Computed values

[TPSSh] Na₃Ba₃Sb₂Bi (P-62m, #189), at 3 GPa: computed smallest direct gap = 1.162 eV
[TPSS] InTaO4 (Cmcm), -2.4% biaxial strain in the (001) plane: computed smallest direct gap = 3.378 eV
[DFT (LDA)] BaNiO3 (P63mc), +2% biaxial strain in the (10-10) plane, other dimensions held: computed smallest direct gap = 1.143 eV
[hybrid DFT (HSE06)] Al₃ScN₄ (P-43m, #215): computed smallest direct gap = 4.891 eV
[GW (G₀W₀@r2SCAN)] Al₈As₇Sb (I-42m, #121): computed smallest direct gap = 2.090 eV
[GW (G₀W₀@PBE)] TiHfO₄ (P-4m2, #115), lattice parameters set to HfSnO₄ values: computed smallest direct gap = 3.863 eV
[DFT (LDA)] InLiCs₂Cl₆ (Fm-3m, #225): computed smallest direct gap = 2.823 eV
[DFT (r2SCAN)] Al₂Ca₂SiGeO₈F₂ (C2, #5): computed smallest direct gap = 5.494 eV
[hybrid DFT (HSE06)] CdCu₂SiS₃Se (Cm, #8): computed smallest direct gap = 2.117 eV
[hybrid DFT (HSE06)] brannerite-type ZnV2O6 (C2/m), -1.5% biaxial strain in the (010) plane: computed smallest direct gap = 3.623 eV [measured: unstrained ZnV2O6 (C2/m): smallest direct gap 2.6 eV (powder, diffuse reflectance)]
[r2SCANh] Al₃In₃Sb₂As₄ (P3m1, #156): computed smallest direct gap = 0.983 eV, median energy of the optical transitions = 4.516 eV
[HSE06+D3(BJ)] Ge₃Cl₈ (F-43c, #219): computed smallest direct gap = 4.778 eV